Calculated properties

Task: estimate the DFT-PBEsol result for Mn2AlB2 MAB phase (Cmmm) (+1% biaxial strain in the (001) plane).
Answer: magnetic moment 0.15 μB/atom

Q: What does optB86b-vdW give for YCdNS (No. 166) (remark: doubtful: it includes the strain energy of another functional's geometry)?
A: The formation energy from the elements is -0.87 eV/atom.

Task: estimate the DFT-HSE06 result for Fe2Co (P-3m1) (-3% biaxial strain in the (0001) plane).
Answer: magnetic moment 2.53 μB/atom

Task: estimate the DFT-PBEsol result for coesite (SiO2) (C2/c) (+1% biaxial strain in the (010) plane, other dimensions held).
Answer: ε<sub>s</sub> 5.3
In the lab, unstrained SiO2 (phase not stated) shows a static permittivity of 3.9.

Task: estimate the r2SCAN+D3(BJ) result for intermetallic La<sub>3</sub>In<sub>2</sub>Ga (No. 164) (-1.5% uniaxial strain parallel to [11-20]).
Answer: mean atomic volume 28.9 Å³ per atom

Q: What does MACE-MPA-0 (machine-learned potential) give for zinc telluride (ZnTe) (No. 160)?
A: The mean atomic volume is 29.9 Å³ per atom.
As measured, ZnTe (F-43m) has a volume of 28.22 Å³/atom (diffraction).

Task: estimate the DFT-r2SCAN result for titanium nitride (Ti<sub>4</sub>N<sub>5</sub>) (No. 87).
Answer: mass density 4.743 g/cm3, nearest-neighbor distance averaged over all atoms 2.037 Å, cell length a 6.661 Å, c lattice constant 4.127 Å and mean first-shell distance at the N site 2.077 Å

Task: estimate the PET-OMat-S (machine-learned potential) result for scheelite-type YVO<sub>4</sub> (-1% uniaxial strain parallel to [001]).
Answer: energy difference ΔE with respect to the unstrained lattice 0.549 meV/atom and uniaxial stress σ (positive in tension) -1.450 GPa

Q: What does DFT (LDA) give for Ta3Pd2 (I4/mmm)?
A: The mean atomic volume is 16.0 Å³ per atom.

Q: What does DFT-r2SCAN give for ordered LaSe<sub>1.5</sub>S<sub>0.5</sub> (No. 44)?
A: The average S nearest-neighbor distance is 2.251 Å.

Q: What does DFT-PBEsol give for tantalum tungsten nitride (Ta<sub>3</sub>W<sub>2</sub>N<sub>5</sub>) (No. 187) (remark: without LO-TO splitting)?
A: The ω<sub>max</sub>(Γ) is 614 cm^-1.

Task: estimate the SCAN result for intermetallic CoAg<sub>2</sub>Cu (No. 123) (remark: doubtful: it includes the strain energy of another functional's geometry).
Answer: formation energy from the elements 0.26 eV/atom